[HSE06] Nb2AgC in R-3m: electronic density of states near the Fermi level (within about 0.2 eV) = 0.378 states/eV per atom, avg. Fermi velocity vF = 5.838 10⁵ m/s
[LDA] In3BN2P2 in P-4m2: electronic density of states near the Fermi level (within about 0.2 eV) = 0.118 states/eV per atom
[HSE06] MgCo₂P₂ in I4/mmm, no. 139: electronic density of states near the Fermi level (within about 0.2 eV) = 0.318 states/eV per atom, VRH shear modulus G = 90.22 GPa, E_VRH = 232.1 GPa, elastic constant C11 = 302.6 GPa, elastic constant C12 = 113.0 GPa, elastic constant C13 = 112.2 GPa
[r²SCAN+D3(BJ)] hcp Au in P63/mmc, +1% uniaxial strain along [11-20]: electronic density of states near the Fermi level (within about 0.2 eV) = 0.277 states/eV per atom, avg. Fermi velocity vF = 13.97 10⁵ m/s
[r²SCAN+SOC] MgHfPd in P4/nmm, no. 129: electronic density of states near the Fermi level (within about 0.2 eV) = 0.524 states/eV per atom
[HSE12s] Ba₂CaNbS₆ in C2/m, no. 12: electronic density of states near the Fermi level (within about 0.2 eV) = 0.682 states/eV per atom
[LDA] LiO8 in P-1: electronic density of states near the Fermi level (within about 0.2 eV) = 0.273 states/eV per atom
[PBEsol] TaMoRu₃Rh₃ in P6̄m2, no. 187: electronic density of states near the Fermi level (within about 0.2 eV) = 0.872 states/eV per atom, VRH shear modulus G = 162.6 GPa, E_VRH = 414.8 GPa, elastic constant C11 = 523.1 GPa, elastic constant C12 = 201.1 GPa, elastic constant C13 = 184.9 GPa
[PBEsol] TiNb₂Ru₅Al₂ in P4/mmm, no. 123: electronic density of states near the Fermi level (within about 0.2 eV) = 0.445 states/eV per atom, VRH shear modulus G = 110.7 GPa, E_VRH = 286.7 GPa, elastic constant C11 = 398.3 GPa, elastic constant C12 = 143.8 GPa, elastic constant C13 = 153.9 GPa
[r²SCAN+SOC] Mg3Cu2In in P4/mmm: electronic density of states near the Fermi level (within about 0.2 eV) = 0.312 states/eV per atom
[PBEsol] MgScCu₃Ag in R3m, no. 160: electronic density of states near the Fermi level (within about 0.2 eV) = 0.554 states/eV per atom
[PBEsol] ZrCuAg in P4/nmm, on the lattice of ZrPdAg: electronic density of states near the Fermi level (within about 0.2 eV) = 0.508 states/eV per atom, direction-averaged Drude plasma frequency = 3.981 eV, free-carrier plasma energy in the ab plane = 4.078 eV, c-axis Drude plasma frequency = 3.780 eV, bulk resistivity × MFP, directional mean = 15.13 10⁻¹⁶ Ω m², resistivity–mean free path product in the basal plane = 14.65 10⁻¹⁶ Ω m²
[r2SCAN] W₃Ta in Pm3̄n, no. 223 (remark: doubtful): electronic density of states near the Fermi level (within about 0.2 eV) = 0.673 states/eV per atom
[MVS] Ti₃InO in Cmmm, no. 65: electronic density of states near the Fermi level (within about 0.2 eV) = 0.640 states/eV per atom
[LDA] Fe₂GaV in Fm3̄m, no. 225: electronic density of states near the Fermi level (within about 0.2 eV) = 0.158 states/eV per atom, avg. Fermi velocity vF = 2.323 10⁵ m/s
[r2SCAN] IrPdCuGa in F4̄3m, no. 216, biaxially strained by -1% in the (001) plane: electronic density of states near the Fermi level (within about 0.2 eV) = 0.329 states/eV per atom, avg. Fermi velocity vF = 6.013 10⁵ m/s, strain energy Es = 1.423 meV per atom, mean in-plane stress σ∥ (positive = tensile) = -1.735 GPa
[HSEsol] TiPdAu in I4mm, no. 107, biaxially strained by -1.5% in the (110) plane: electronic density of states near the Fermi level (within about 0.2 eV) = 0.323 states/eV per atom, avg. Fermi velocity vF = 5.390 10⁵ m/s, strain energy Es = 9.226 meV per atom, mean in-plane stress σ∥ (positive = tensile) = -6.698 GPa
[SCAN+rVV10] L12 Pt₃In, +2.25% [111] uniaxial strain, lateral dimensions fixed: electronic density of states near the Fermi level (within about 0.2 eV) = 0.674 states/eV per atom, avg. Fermi velocity vF = 4.104 10⁵ m/s, strain energy Es = 7.741 meV per atom, uniaxial tensile stress (negative in compression) = 7.373 GPa
[optB88-vdW] BaPdAs₂ in Cmcm, no. 63: electronic density of states near the Fermi level (within about 0.2 eV) = 0.370 states/eV per atom
[LDA] HfCuZn₄ in P6/mmm, no. 191: electronic density of states near the Fermi level (within about 0.2 eV) = 0.396 states/eV per atom
[LDA+SOC] PbGeTe₄ in I422, no. 97, biaxially strained by -0.5% in the (001) plane: electronic density of states near the Fermi level (within about 0.2 eV) = 0.225 states/eV per atom
[BLYP] VPd₂Cu in P4/mmm, no. 123: electronic density of states near the Fermi level (within about 0.2 eV) = 0.939 states/eV per atom, avg. Fermi velocity vF = 3.332 10⁵ m/s
[HSE06] ScCu₄In in F4̄3m, no. 216: electronic density of states near the Fermi level (within about 0.2 eV) = 0.070 states/eV per atom
[r²SCAN+SOC] TiTa₂C₂ in Immm, no. 71: electronic density of states near the Fermi level (within about 0.2 eV) = 0.414 states/eV per atom
[LDA] CsCl-type PdIn, +1.6% [110] uniaxial strain, lateral dimensions fixed: electronic density of states near the Fermi level (within about 0.2 eV) = 0.358 states/eV per atom, avg. Fermi velocity vF = 9.780 10⁵ m/s, strain energy Es = 2.441 meV per atom, uniaxial tensile stress (negative in compression) = 3.013 GPa
[PBEsol] MgYScPt₂ in I4̄m2, no. 119, biaxially strained by +1% in the (001) plane: electronic density of states near the Fermi level (within about 0.2 eV) = 0.714 states/eV per atom, strain energy Es = 1.689 meV per atom, mean in-plane stress σ∥ (positive = tensile) = 1.245 GPa
[r2SCAN] ruthenium in R3̄m, no. 166: electronic density of states near the Fermi level (within about 0.2 eV) = 0.837 states/eV per atom, avg. Fermi velocity vF = 5.610 10⁵ m/s, direction-averaged Drude plasma frequency = 7.682 eV, free-carrier plasma energy in the ab plane = 8.578 eV, c-axis Drude plasma frequency = 5.464 eV, bulk resistivity × MFP, directional mean = 5.489 10⁻¹⁶ Ω m² [expt.: Ru (P63/mmc): product of resistivity and mean free path 5.06 10⁻¹⁶ Ω m² (film, by Fuchs' model, Fuchs-Sondheimer fit of resistivity against thickness)]
[r2SCAN] Ca₃AuAl₃Ge₂ in P6̄2m, no. 189: electronic density of states near the Fermi level (within about 0.2 eV) = 0.138 states/eV per atom
[r²SCAN+D4] Sr₂Ag in I4/mmm, no. 139, fixed Ba₂Ag cell (remark: doubtful): electronic density of states near the Fermi level (within about 0.2 eV) = 0.990 states/eV per atom
[PBEsol] Ca₃Sc₂Os in P4/mmm, no. 123: electronic density of states near the Fermi level (within about 0.2 eV) = 0.842 states/eV per atom, VRH shear modulus G = 22.48 GPa, E_VRH = 57.44 GPa, elastic constant C11 = 114.0 GPa, elastic constant C12 = 7.06 GPa, elastic constant C13 = 23.17 GPa
[r2SCAN] La4Al4SeS in C2/m: electronic density of states near the Fermi level (within about 0.2 eV) = 0.393 states/eV per atom
[mBEEF] pentacopper silicide in P6̄2m, no. 189: electronic density of states near the Fermi level (within about 0.2 eV) = 0.299 states/eV per atom